Computed values

Experimentally, Pt3Ta (Pmmn) has a volume of 15.39 Å³/atom (diffraction). EAM (force field) predicts that Pt3Ta (space group No. 225) has a volume of 17 Å³ per atom.
r²SCAN predicts that In4HgS3 (space group P2/c) has a volume of 24 Å³ per atom.
PBEsol gives RhCo3Ag3Pt (space group P-4m2) a magnetic moment of 0.8 μB per atom.
LDA (VWN) gives 1T-NbSe2 a density of states within about 0.2 eV of the Fermi level of 0.613 states/eV per atom and a mean Fermi velocity of 4.514 10⁵ m/s.
HSE06 gives Cd3PbSSe3 (space group No. 156) a volume of 30 Å³ per atom.
SevenNet-l3i5 (machine-learned potential) predicts that ZnSc2SnO6 (space group R3) has an elastic constant C44 of 53.09 GPa, a Poisson's ratio (Hill average) of 0.320, a longitudinal speed of sound in a polycrystal of 6.613 km/s, a transverse speed of sound in a polycrystal of 3.400 km/s and an elastic Debye temperature of 495.1 K.
MS1 gives In6MoO12 (space group R-3) a computed smallest direct gap of 2.578 eV.
PBEsol gives Nb17O47 (space group No. 10) (remark: doubtful) a formation energy of -2.4 eV per atom.
rev-vdW-DF2 predicts that I5P (space group No. 129) has a computed band gap of 0.0 eV.
OFR2 gives Bi2GeSe4 (space group No. 166) (+0.8% biaxial strain in the (0001) plane) a computed band gap of 0.0 eV.
WC gives CaLu3Se4 (space group No. 65) a density of states within about 0.2 eV of the Fermi level of 0.413 states/eV per atom.
r²SCAN gives In2Pt5Sc (space group No. 139) (-1.5% biaxial strain in the (001) plane) a density of states within about 0.2 eV of the Fermi level of 0.293 states/eV per atom, an energy relative to the unstrained cell of 5.123 meV/atom and a mean in-plane stress, positive in tension of -3.322 GPa.
r²SCAN predicts that NSc3 (space group No. 167) (-0.5% biaxial strain in the (10-10) plane) has a density of states within about 0.2 eV of the Fermi level of 1.153 states/eV per atom, an energy relative to the unstrained cell of 0.572 meV/atom and a mean in-plane stress, positive in tension of -0.929 GPa.
PBEsol predicts that a sheet of Ga4TeSeS2 has an electron effective mass of 0.21 electron masses.
HSE06 predicts that HfZrIr6B (space group F-43m) has a density of states within about 0.2 eV of the Fermi level of 0.290 states/eV per atom.
HSE06 gives Ga2Te5 (space group No. 87) (+1% uniaxial strain along [100]) (remark: doubtful) an electron effective mass of 0.21 electron masses.